Rb2SBr4 (I4/mmm), +4.5% shear strain between [100] and [001] by PBEsol (remark: doubtful) => mean electron mass 0.64 electron masses
La4HfZrO10 (Amm2) by MACE-MPA-0 (machine-learned potential) => lowest optical phonon at the zone centre (negative if imaginary) 49.06 cm⁻¹
Ti2SiWC4 (P3m1) by MACE-MPA-0 (machine-learned potential) => volume 12 Å³ per atom
Sb2As2Te3 (Pm), at 6 GPa by r2SCAN+D3(BJ) (remark: doubtful: the k-mesh, or the interpolation on it, may be too coarse) => density of states within about 0.4 eV of the Fermi level 0.193 states/eV per atom
TiTaRh5Pt (Pmm2) by PBEsol => energy of formation -0.7 eV per atom
PbSn4HgSe6 (P2/m) by HSE06 => calculated band gap 0.0 eV
Mn5Au (P-62m) by SevenNet-l3i5 (machine-learned potential) => volume 15 Å³ per atom
Mg2PN3 (Cmc21), +2.4% uniaxial strain along [010] by HSE06 => calculated band gap 5.0 eV [observed: unstrained Mg2PN3 (Cmc21): optical gap 5.0 eV (at an unstated temperature, by diffuse reflectance spectroscopy)]
MoNi2Ga (P4/mmm) by PBEsol => volume 12 Å³ per atom
SbP3N4 (Cm) by r2SCAN => mean distance from the P site to its first shell of neighbours 1.699 Å
Sn3PbO8 (Pm), +1% biaxial strain in the (001) plane by HSE06 => onset of strong absorption (10 per μm) 3.144 eV, reflectance at 589 nm 15.77 %, refractive index at 589 nm 2.317, extinction coefficient at 589 nm 0.033, refractive index at 193 nm 2.125, extinction coefficient at 193 nm 0.639
Cl (Cmce), at 1.5 GPa by rev-vdW-DF2 (remark: doubtful) => mean electron mass 2.41 electron masses
CdPbTeO6 (P312) by r2SCAN => volume 13 Å³ per atom
CoRh3Sb4S4 (R3) by TASK => mean electron mass 2.08 electron masses
GeSi4C5 (P3m1), on the lattice of SnSi4C5 by GFN1-xTB (tight binding) => elastic constant C33 407.7 GPa, elastic constant C44 108.6 GPa, Poisson's ratio (Hill average) 0.218, longitudinal speed of sound in a polycrystal 10.08 km/s, transverse speed of sound in a polycrystal 6.052 km/s, elastic Debye temperature 879.1 K
TaVNi12Ga2 (I4/mmm) by r2SCAN (remark: doubtful: the average over energy may be far from the value at the Fermi level itself, and can even change the other way) => density of states within about 0.4 eV of the Fermi level 0.550 states/eV per atom
Ba2LuScAu2Te6 (C2/m) by AM05 => calculated smallest direct gap 0.448 eV
Sn3ZrO (Pm-3m) by MACE-MPA-0 (machine-learned potential) => longitudinal speed of sound in a polycrystal 5.060 km/s, transverse speed of sound in a polycrystal 2.282 km/s, elastic Debye temperature 279.0 K
HgMoF6 (R-3) by LDA => calculated band gap 0.7 eV
C8H16N2O8S2 (P-1), -1.5% uniaxial strain along [001], other dimensions held by HISS => mean electron mass 3.72 electron masses
C4H11NO2Te (Pmn21), at 1.5 GPa by r2SCAN+D4 => calculated smallest direct gap 2.959 eV
RbKNaSb (P63mc) by PBEsol => mean electron mass 0.11 electron masses
Co2Ni3Cu2Al7 (Amm2), -2% biaxial strain in the (010) plane by PBEsol => calculated band gap 0.0 eV
U2Cr3Si (P63/mmc) by rev-vdW-DF2 (remark: doubtful: it includes the strain energy of another functional's geometry) => energy of formation -0.1 eV per atom
Co4PdPt3 (Cm) by PBEsol => lattice constant a 5.302 Å, lattice constant b 8.025 Å, lattice constant c 5.020 Å, density 14.95 g/cm³, mean distance to the nearest neighbour 2.466 Å, β of the conventional cell 105.3 °
LaAgIn2Al (I-4m2) by BEEF-vdW => density of states within about 0.2 eV of the Fermi level 0.303 states/eV per atom
SrCu2O2 (I41/amd), +1.5% uniaxial strain along [110] by HSE06 => mean electron mass 0.37 electron masses
ScV2B6 (P6/mmm) by r2SCAN => density of states within about 0.4 eV of the Fermi level 0.290 states/eV per atom, shear modulus (Hill average) 248.4 GPa, Young's modulus (Hill average) 562.5 GPa, elastic constant C11 652.5 GPa, elastic constant C12 79.49 GPa, elastic constant C13 105.1 GPa
SnPt3S8 (C2/m), +2.4% biaxial strain in the (100) plane, other dimensions held by r2SCAN+rVV10 => mean distance to the nearest neighbour 2.428 Å, shortest distance from Pt to its first shell of neighbours 2.408 Å, longest distance from Pt to its first shell of neighbours 2.422 Å
CaLa2O4 (Fd-3m), on the lattice of CaY2O4 by CAM-B3LYP => calculated smallest direct gap 8.418 eV, shear modulus (Hill average) 19.25 GPa, Young's modulus (Hill average) 55.85 GPa, elastic constant C11 200.6 GPa, elastic constant C12 181.4 GPa, elastic constant C44 30.52 GPa
C10H4Br2N4S4 (P21/c) by r2SCAN+rVV10 => hole mass (harmonic mean over directions) 1.125 m_e
Ti2InAl (P4/mmm), +1.6% biaxial strain in the (100) plane by HSE06 => calculated band gap 0.0 eV